First-principles data

compound & space group & case & method & remark & result & lab value \\
\hline
B₆Fe₂IrNi₃ & Amm2 & - & GGA-PBEsol & - & DOS near EF (about ±0.4 eV) 0.445 states/eV per atom; spin polarization P close to the Fermi level -10.30 %; maximum local spin moment 1.194 μ_B & - \\
Hf₂N₄NbTa & P6̄m2 & - & r²SCAN & - & mean atomic volume 11.0 A^3/atom & - \\
ordered In₀.₅Al₀.₅Sb & P3m1 & +3.6% [112̄0]/[0001] shear strain & GGA-PBEsol & without LO-TO splitting & highest phonon wavenumber at q = 0 (without LO–TO splitting) 304 cm^-1 & - \\
CaSn3O4 & Cm & - & vdW-DF-cx & doubtful & reciprocal of the direction-averaged inverse hole effective mass 1.101 m_e & - \\
Cl₄CsIn & P4₂/nmc & -2.25% biaxial strain parallel to (001) & HSE06@PBE & - & calculated Eg^dir 5.161 eV & - \\
rock-salt KBr & Fm-3m & - & TPSS & - & mean atomic volume 38.4 A^3/atom & volume = 35.94 Å³/atom (diffraction) \\
ordered W₀.₅Mo₀.₅S₂ & R3m & -1.2% biaxial strain parallel to (0001) & MACE-MPA-0+D3(BJ) (machine-learned potential) & - & elastic strain energy 5.848 meV/atom; half-trace of the in-plane stress tensor (compression negative) -4.557 GPa & - \\
CdSiN2 & R3m & at 4 GPa & GGA-PBE & - & mean atomic volume 12.2 A^3/atom & - \\
Ba₂O₆SnTi & Amm2 & - & GW (G₀W₀@PBE) & - & calculated band-gap energy 3.83 eV & - \\
Ca3MnSi2O8 & C2/c & - & PBE+U & - & formation enthalpy -3.23 eV/atom & - \\
ZrSnS4 & - & sheet & GGA-PBEsol & - & EA 6.29 eV & - \\
L12 Ir₃Nb & - & - & r²SCAN & - & C44 259.6 GPa; νH 0.230; longitudinal sound velocity vl (polycrystalline) 5.760 km/s; shear sound speed (polycrystalline) 3.410 km/s; Debye temperature derived from elastic moduli 457.7 K & - \\
CdTiPAs & R3m & +2% biaxial strain in the (0001) plane & GGA-PBEsol & - & lowest ω_opt(Γ) (< 0 if imaginary) 50.82 cm^-1 & - \\
FeNi₃ & R3̄m & +2% biaxial strain parallel to (0001) & GGA-PBEsol & - & magnetization M 1.09 Bohr magnetons per atom & unstrained Fe0.25Ni0.75 (Pm-3m): saturation moment per atom = 1.22 μB (single crystal, 300 K, atomically ordered, volume magnetization) \\
ordered AlAs₀.₅Sb₀.₅ & R3m & -1.6% biaxial strain parallel to (0001) & PET-OMat-S+D3(BJ) (machine-learned potential) & - & mean atomic volume 25.3 A^3/atom & - \\
GeSi₂ & Cm & pressurized to 4 GPa & GGA-PBE & - & maximum first-shell bond length around silicon 2.401 Å; ΔV/V -4.441 % & - \\
GeSb2Te4 & - & sheet & GGA-PBEsol & - & lowest ω_opt(Γ) (< 0 if imaginary) 35.29 cm^-1 & - \\
Cs₂Na₂O₅Sb₂ & Cm & +1% biaxial strain parallel to (010) & GGA-PBE & - & mean atomic volume 26.3 A^3/atom & - \\
TiNb3Al2C2 & P-3m1 & - & GGA-PBE & - & unit-cell edge length a 3.095 Å; lattice constant c 27.86 Å; volumetric mass density 5.816 g/cc; average nearest-neighbor distance 2.339 Å; shortest Ti–neighbor distance in the first coordination shell 2.117 Å; maximum first-shell bond length around titanium 2.117 Å & - \\
Li2GeMoO6 & R-3 & +3% shear strain between [11-20] and [1-100] & GGA-PBEsol & - & elastic strain energy 3.235 meV/atom; shear stress component 3.639 GPa & - \\
Bi2O2Se & I4/mmm & -1.6% biaxial strain in the (001) plane & MACE-MPA-0 (machine-learned potential) & - & mean atomic volume 18.7 A^3/atom & unstrained Bi2O2Se (I4/mmm): volume = 18.49 Å³/atom (diffraction) \\
Ru₃Ta & Pm3̄m & - & PW91 & - & mean atomic volume 14.9 A^3/atom & - \\
WC-type NbN & P-6m2 & on the lattice of WN & GGA-PBE & - & incompressibility 388 GPa & unstrained NbN (hexagonal epsilon-NbN, P63/mmc): bulk modulus = 360 GPa (powder, synchrotron XRD in diamond-anvil cell) \\
Al₄Mg₃N₈Zn₃ & C2 & uniaxial strain ε = +1.5% along [010] & GGA-PBEsol & - & elastic strain energy 1.383 meV/atom; uniaxial normal stress (compression negative) 2.651 GPa & - \\
AlAs₃GaIn & P3m1 & - & GGA-PBEsol & - & mean atomic volume 24.6 A^3/atom & - \\
Fe₃Li₂O₈Te & P6₃mc & +1.5% biaxial strain parallel to (0001) & MACE-MPA-0 (machine-learned potential) & - & mean atomic volume 11.4 A^3/atom & - \\
AgSeTe₂ & I4/mmm & uniaxial strain ε = -3% along [001] & r²SCAN & - & mean atomic volume 25.6 A^3/atom & - \\
MnNi₂Sb & P6₃/mmc & - & WC & - & DOS near EF (about ±0.2 eV) 0.611 states/eV per atom; spin polarization P close to the Fermi level -8.15 %; maximum local spin moment 3.660 μ_B & - \\
FeLiO₄Zr & Imma & - & PBE+U & - & formation enthalpy -2.73 eV/atom & - \\
Al₂CuNi & P4/mmm & uniaxial strain ε = +1% along [001] & GGA-PBEsol & - & mean atomic volume 12.3 A^3/atom & - \\
BrClN₂Zr₂ & Pmm2 & -0.8% biaxial strain parallel to (001) & MACE-MPA-0+D3(BJ) (machine-learned potential) & - & mean atomic volume 20.5 A^3/atom & - \\
F₇GaK₂Ni & Imma & - & PBE+U & - & maximum local spin moment 1.850 μ_B & - \\